Simulation summary

With r2SCAN meta-GGA, we obtain for Ti2Re [P-3m1] a root-mean-square Fermi velocity of 3.74 10⁵ m/s.
Calculations on trirutile Bi2MgO6 with r2SCAN meta-GGA yield a net moment of 0.00 μB/atom.
With HSE06 hybrid DFT, we obtain for KSi2N3 [Cmc21, No. 36] a calculated band gap of 5.06 eV.
Calculations on NaBaAu2Sb2 [P-3m1] with DFT (PBEsol) yield a calculated band gap of 0.00 eV.
With r2SCAN meta-GGA, we obtain for Lu2Zr3O9 [P-1, No. 2] (remark: without LO-TO splitting) a top optical phonon of 698 cm-1.
With r²SCAN+rVV10, we obtain for Ag2ZrBr6 [P-31m] a volume of 27.7 Å³/atom.
Calculations on HfGeTe4 [Cmc21, No. 36] with r²SCAN+D4, averaged at 300 K yield a mean hole mass of 0.47 mₑ.
With r²SCAN+rVV10, we obtain for TlPbOF [Pmc21, No. 26] a calculated band gap of 2.46 eV.
When NaAlMo2O8 (C2/c) is measured, the volume is 14.07 Å³/atom (diffraction). With r2SCAN meta-GGA, we obtain for NaAlMo2O8 [P-3m1] a volume of 13.9 Å³/atom.
Calculations on KBaGeP2 [Fmmm, No. 69] with r²SCAN+rVV10 with independent particles and HSE06's gap, where absorption reaches 1 per μm (remark: by direct transitions alone, 0.15 eV above the indirect gap) yield a photon energy at which absorption reaches 1 per μm of 1.16 eV.
With r²SCAN+rVV10, we obtain for LaOsC [P4/mmm] (no spin) a density of 9.98 g/cm³, a cohesive energy of 6.92 eV/atom and a states at Fermi level of 0.562 per eV per atom.
Calculations on Li5Pt2 [Ibam] with r²SCAN+rVV10 yield a volume of 14.5 Å³/atom.
Calculations on LiBr3·2H2O [P2/m, No. 10] with QSGW yield a least direct gap by QSGW of 5.28 eV.
Calculations on HoBeSi [P63/mmc, No. 194] with r2SCAN meta-GGA yield an energy of formation of -0.70 eV/atom.
With r2SCAN meta-GGA, we obtain for Hf3Te2 [I4/mmm, No. 139] a phonon-limited resistivity at 300 K along the best direction of 42.70 μΩ cm.
Calculations on Ba4OBr3Cl3 [P63mc, No. 186] with r²SCAN+rVV10 yield a static permittivity of 7.9.